First-principles data

NiPtF6 in R-3 by r²SCAN -> largest site-resolved magnetic moment 1.70 Bohr magnetons, volume magnetization μ0M 0.25 T, energy change from FM to the most stable non-FM ordering 2 meV per magnetic atom; vs experiment: saturation moment per atom = 0.136 μB (LiSbF6 type, 4.2 K, magnetization vs 1/H)
Mn4Fe2AlSi in P-4m2 by r2SCAN+rVV10 -> enthalpy of formation -0.21 eV per atom
Li3SrTaO5 in P-1 by r²SCAN -> enthalpy of formation -2.71 eV per atom
hexagonal FeSe in P6_3/mmc by r2SCAN+rVV10 -> atomic volume 17.4 A^3/atom; vs experiment: volume = 17.06 Å³/atom (diffraction)
PrNiGe2 in Cmcm by GGA-PBE -> volumetric mass density 7.46 g cm⁻³, decomposition energy (negative if stable) -33 meV per atom, N(EF) 0.48 per eV per atom
Mn3Cu3GeAs2 in P-62m by r²SCAN -> volumetric mass density 7.19 g cm⁻³, cohesion energy 3.64 eV per atom, N(EF) 0.23 per eV per atom
M'-TmTaO4 by r²SCAN (remark: 4f moments left out) -> magnetization M 0.00 μB/atom
Sc2Ir5Ga3 in R-3m, no spin by GGA-PBE -> atomic volume 15.1 A^3/atom
Ag3VO4 in I-42d by r²SCAN -> enthalpy of formation -1.19 eV per atom
Sr2MnNbO6 in C2/m by r²SCAN -> volumetric mass density 5.56 g cm⁻³, decomposition energy (negative if stable) -21 meV per atom, cohesion energy 6.00 eV per atom
Tl2O in R-3m by r²SCAN -> volumetric mass density 9.88 g cm⁻³, decomposition energy (negative if stable) -94 meV per atom, cohesion energy 2.99 eV per atom; vs experiment: density = 10.36 g/cm³ (rhombohedral), cohesive energy = 2.69 eV per atom (heats of formation)
Lu2SeO5 in Cc by a learned potential, which relaxed it where DFT didn't -> equilibrium volume predicted by a machine-learned interatomic potential 12.72 A^3/atom, formation energy from geometry optimization with a machine learning interatomic potential alone -2.820 eV per atom, energy above the convex hull after relaxation with a machine-learned potential alone 97 meV per atom
Be11C4N2 in C2/m by r2SCAN+rVV10 -> magnetization M 0.00 μB/atom
KNaBiAs in P21/c by r2SCAN+rVV10 -> bulk elastic modulus 19 GPa
WN in R-3m by GGA-PBE -> enthalpy of formation 0.01 eV per atom; vs experiment: WN (phase not stated): formation enthalpy = -24 kJ/mol
La2AuIn in Fm-3m by r²SCAN -> enthalpy of formation -0.68 eV per atom
BaCrAsF in P4/nmm by r²SCAN -> volumetric mass density 5.41 g cm⁻³, decomposition energy (negative if stable) -17 meV per atom, cohesion energy 4.36 eV per atom, N(EF) 0.33 per eV per atom
Li3Gd2NiSn2 in Pn-3m by r²SCAN -> atomic volume 18.7 A^3/atom
tetragonal CrB in I4_1/amd by r²SCAN -> atomic volume 8.2 A^3/atom; vs experiment: CrB (Cmcm): volume = 8.50 Å³/atom (diffraction)
GdCoC4 in Cmmm by r²SCAN -> enthalpy of formation 0.08 eV per atom
ordered CoAs0.75P2.25 in R3 by r²SCAN -> atomic volume 14.9 A^3/atom
Li2NiH6 in P-3m1 by r²SCAN -> calculated direct gap Eg^dir 3.54 eV
Ba2Mn4GeP3 in P4/mmm by r²SCAN -> largest site-resolved magnetic moment 3.67 Bohr magnetons, volume magnetization μ0M 0.00 T, magnitude of the spin polarization at the Fermi level 0.0 %, energy change from FM to the most stable non-FM ordering -363 meV per magnetic atom
Ra3Er4O9 in R3 by r²SCAN -> atomic volume 17.0 A^3/atom